[DFT (PBEsol)] orthorhombic Gd3O7Ru (space group Cmcm), ε_biax = -0.75% in the (010) plane: highest spin moment of any atom = 6.796 μ_B, E_strained − E_unstrained = 1.729 meV/atom, average in-plane stress (tensile positive) = -2.600 GPa
[HSE06 hybrid DFT] orthorhombic CN2Ni (space group Cmcm): highest spin moment of any atom = 1.563 μ_B
[r2SCAN meta-GGA] half-Heusler CoSbV, FM configuration: highest spin moment of any atom = 1.557 μ_B
[r2SCAN meta-GGA] trigonal CuF6Si (space group P-31c): highest spin moment of any atom = 0.829 μ_B
[r2SCAN meta-GGA] La2Fe2O3S2 (space group I4/mmm): highest spin moment of any atom = 3.545 μ_B [measured: ordered moment = 3.3 μB (anti-Sr2MnO2Mn2Sb2 type, tetragonal, for Fe, 1.8 K, neutron powder diffraction)]
[r2SCAN meta-GGA] trigonal F6Li2Mo (space group P312), ε_biax = -0.5% in the (0001) plane: highest spin moment of any atom = 1.705 μ_B, E_strained − E_unstrained = -14.35 meV/atom, average in-plane stress (tensile positive) = -0.390 GPa
[DFT (PBEsol)] CrGaB2O6 (space group R-3), spins 120° spiral: highest spin moment of any atom = 2.800 μ_B, relative energy (ferromagnetic start = 0) = 0.977 meV per Cr atom
[r²SCAN-L] monoclinic O6V2Zr (space group Cm), FM configuration: highest spin moment of any atom = 1.144 μ_B
[PBE+U] trigonal F6FePdSr (space group P-31c): highest spin moment of any atom = 4.420 μ_B
[HSE06+D3(BJ)] orthorhombic SSe3V2 (space group Pmm2), at the lattice parameters of Mo2SSe3: highest spin moment of any atom = 1.321 μ_B
[DFT (PBEsol)] trigonal S4Te4Ti3V (space group P3m1), at the lattice parameters of VSn3S4Te4: highest spin moment of any atom = 1.283 μ_B
[HSE06 hybrid DFT] rhombohedral LiPrS2 (space group R-3m): highest spin moment of any atom = 1.888 μ_B
[r²SCAN+rVV10] triclinic F2FeS6 (space group P-1), magnetic ordering: ferromagnetic: highest spin moment of any atom = 3.623 μ_B
[PBEsol+SOC] tetragonal AlCoLiNb (space group P42/mmc): highest spin moment of any atom = 0.611 μ_B, max. abs. orbital moment on a single atom = 0.025 μ_B
[r2SCAN meta-GGA] cubic Cu2O4Zn (space group Fd-3m): highest spin moment of any atom = 0.952 μ_B, energy difference ΔE with respect to the I41/a phase = -78.65 meV/atom
[HSE06 hybrid DFT] tetragonal CaNiO2 (space group P4/mmm): highest spin moment of any atom = 0.001 μ_B
[DFT (PBEsol)] tetragonal Ir6MnTa (space group P4/mmm), up-up-down spin configuration: highest spin moment of any atom = 2.886 μ_B, electronic density of states near the Fermi level (within about 0.4 eV) = 0.784 states/eV per atom, spin polarisation of the electronic states near the Fermi level = 10.60 %
[r2SCAN meta-GGA] orthorhombic Ag2FeS4Sn (space group Fmm2), ε_biax = -2% in the (001) plane: highest spin moment of any atom = 3.264 μ_B
[optB88-vdW] Rb2MoOCl5 (space group I4mm): highest spin moment of any atom = 0.808 μ_B
[DFT (PBEsol)] triclinic MnNaO5P (space group P-1): highest spin moment of any atom = 2.366 μ_B
[HSE06 hybrid DFT] RbNdS2 (space group R-3m), +1.5% shear strain between [0001] and [11-20]: highest spin moment of any atom = 2.852 μ_B
[DFT (PBEsol)] monoclinic CuO7P2Zn (space group C2/c): highest spin moment of any atom = 0.648 μ_B, configurational energy (C2 ordering taken as zero) = -2.184 meV/atom
[LDA+U] rhombohedral O7PV3 (space group R3m), FM configuration: highest spin moment of any atom = 1.496 μ_B
[AM05] rhombohedral Cr3GaSe8Ti (space group R3m), up-up-down spin configuration: highest spin moment of any atom = 2.757 μ_B, relative energy (ferromagnetic start = 0) = 39.74 meV per Cr atom